At the MACE-MPA-0 (machine-learned potential) level, ordered Sr₀.₅Ba₀.₅RuO₃ (space group P4/mmm, tetragonal) shows a volume of 13.0 Å³/atom. According to optB86b-vdW, ScPb₂PS₆ (space group Fm3̄m, cubic) (external pressure of 2 GPa) has a volume of 20.4 Å³/atom. At the GGA-PBEsol level, NbCoSi (space group P6̄2m, hexagonal) ([0001], [11̄00] shear strain component = +2.25%) shows a density of states within about 0.2 eV of the Fermi level of 0.850 states/eV per atom, an energy relative to the unstrained cell of 3.153 meV/atom and a shear stress of 3.440 GPa. At the GGA-PBE level, ordered Ba₀.₅Sr₀.₅MnO₃ (space group P6̄m2, hexagonal) (remark: not the ground state; doubtful: the gap is so narrow that the bands may be inverted) shows a mean electron mass of 0.83 m_e. At the HSE level, Sr3ZrRhO7 (space group I4mm) shows a net moment of 0.08 μB/atom. At the r2SCAN+rVV10 level, RuNi (space group P4/mmm, tetragonal) ([001], [100] shear strain component = +4.5%) shows a density of states within about 0.2 eV of the Fermi level of 1.209 states/eV per atom, a mean Fermi velocity of 4.097 10⁵ m/s, an energy relative to the unstrained cell of 14.72 meV/atom and a shear stress of 8.782 GPa. At the HSE06@PBE level, ordered Hf₀.₅Zr₀.₅GeO₄ (space group C2/m, monoclinic) (+1.5% axial strain along [010] at fixed cross-section) shows a calculated band gap of 3.00 eV. According to PET-OMAD-S (machine-learned potential), Al3InP4 (space group P-43m) has an energy of formation of -0.47 eV/atom. At the GGA-PBEsol level, 27R-silicon carbide shows a volume of 10.4 Å³/atom. When it is measured, the volume is 10.34 Å³/atom (27-layer polytype, diffraction). According to optB88-vdW, Al5Sb3As2 (space group I-4m2) (remark: doubtful: it includes the strain energy of another functional's geometry) has an energy of formation of -0.39 eV/atom. According to GGA-PBEsol, Fe₄Co₅Ni (space group P4/mmm, tetragonal) (ε_[100] = +1.5%, uniaxial) has a net moment of 1.96 μB/atom. According to GGA-PBE, Li2AuGa (space group F-43m) has a density of states within about 0.2 eV of the Fermi level of 0.304 states/eV per atom, a mean Fermi velocity of 10.19 10⁵ m/s, a Drude plasma energy (mean over directions) of 7.487 eV and a resistivity times mean free path, ρλ (mean over directions) of 9.259 10⁻¹⁶ Ω m². At the r²SCAN level, LiAg₂Sn (space group Fm3̄m, cubic) (fixed LiPd₂Sn cell) shows a density of states within about 0.2 eV of the Fermi level of 0.194 states/eV per atom and a mean Fermi velocity of 13.75 10⁵ m/s. According to PBE+D3(BJ), AgO₄I (space group I4̄2m, tetragonal) (remark: doubtful) has an energy of formation of -0.17 eV/atom. At the GGA-PBE level, ZrTaSiGe (space group Pmm2, orthorhombic) (+1% biaxial strain in (010), no Poisson relaxation) shows a density of states within about 0.2 eV of the Fermi level of 0.426 states/eV per atom. According to GGA-PBEsol, BeHgZn₂S₄ (space group P3m1, trigonal) (remark: doubtful: it includes the strain energy of another functional's geometry) has an energy of formation of -0.64 eV/atom. At the GGA-PBEsol level, RuAl2 (space group I4/mmm) (-1% uniaxial strain along [100]) (remark: without LO-TO splitting) shows a top optical phonon of 452 cm-1. According to GGA-PBEsol, LuSc₅Ta₂O₁₄ (space group C2, monoclinic) ((001)-plane biaxial strain: +3.6%) has a lattice constant a of 10.37 Å, a lattice constant b of 7.396 Å, a lattice constant c of 6.987 Å, a density of 6.110 g/cm³, a mean distance to the nearest neighbour of 2.029 Å and a shortest distance from O to its first shell of neighbours of 1.913 Å. According to GGA-PBEsol, BC8 silicon has a transverse speed of sound in a polycrystal of 4.836 km/s and an elastic Debye temperature of 608.0 K. Experiment gives Si (Ia-3) a Debye temperature of 517 K (polycrystal, calorimetric, low-temperature heat capacity). Experiment gives Si (diamond, Fd-3m) a transverse speed of sound of 5845 m/s (298 K). At the SevenNet-0 (machine-learned potential) level, K₂ThF₆ (space group P6̄2m, hexagonal) shows an elastic constant C44 of 12.70 GPa, a Poisson's ratio (Hill average) of 0.318, a longitudinal speed of sound in a polycrystal of 3.705 km/s, a transverse speed of sound in a polycrystal of 1.915 km/s and an elastic Debye temperature of 250.5 K. According to MACE-MPA-0 (machine-learned potential), Co₃Cu₃Sn₂ (space group R3m, rhombohedral) (remark: without LO-TO splitting) has a top optical phonon of 238 cm-1. According to GGA-PBE, monoclinic Cr₃Se₄ (ε_[010] = +2%, uniaxial) has a lattice constant a of 13.26 Å, a lattice constant b of 3.747 Å, a lattice constant c of 6.397 Å, a density of 5.550 g/cm³, a mean distance to the nearest neighbour of 2.551 Å and a shortest distance from Se to its first shell of neighbours of 2.516 Å. In experiments on Cr3Se4 (C2/m), b = 3.607 Å (diffraction, on the paper's own axes). In experiments on unstrained Cr3Se4 (monoclinic, NiAs-related, C2/m), the density is 5.818 g/cm³ (X-ray density, X-ray diffraction). At the GGA-PBEsol level, ZnP2O6 (space group Cc) (-0.5% uniaxial strain along [010]) shows an energy relative to the unstrained cell of 0.130 meV/atom and a uniaxial stress, positive in tension of -0.303 GPa. According to HSE03, rhombohedral FeF3 (space group R-3c) (+3% biaxial strain in the (0001) plane) has a largest spin moment on one atom of 4.136 μB. When unstrained FeF3 (rhombohedral, R-3c) is measured, the ordered moment is 4.45 μB (for Fe, neutron diffraction). At the MACE-MPA-0 (machine-learned potential) level, Pb₂TiSnO₆ (space group Pmm2, orthorhombic) (external pressure of 2 GPa) shows a volume of 13.5 Å³/atom. At the GGA-PBEsol level, titanium aluminum carbide 312 (space group P6₃/mmc, hexagonal) shows a volume of 12.4 Å³/atom. According to optB88-vdW, Fe₅Co₆Pt₂Ni (space group P4mm, tetragonal) (remark: doubtful: it includes the strain energy of another functional's geometry) has an energy of formation of -0.03 eV/atom. According to DFT-LDA, ordered Hf₀.₅Zr₀.₅O₂ (space group P2₁/m, monoclinic) has a calculated smallest direct gap of 4.506 eV. At the PBE+D3(BJ) level, ordered Mo₀.₅W₀.₅S₂ (space group P6̄m2, hexagonal) ((0001)-plane biaxial strain: -0.5%) (remark: without LO-TO splitting) shows a top optical phonon of 469 cm-1. According to MACE-MPA-0 (machine-learned potential), HfSnS₄ (space group P4̄m2, tetragonal) has a volume of 22.1 Å³/atom. According to DFT-LDA, PtNi₂ (space group Cmmm, orthorhombic) has an energy of formation of -0.06 eV/atom. At the GGA-PBEsol level, CrNbSe₂O₁₀ (space group P4, tetragonal) (fixed CrNbS₂O₁₀ cell) shows a density of states within about 0.4 eV of the Fermi level of 0.204 states/eV per atom, a spin polarisation near the Fermi level of 22.36 % and a largest spin moment on one atom of 1.865 μB.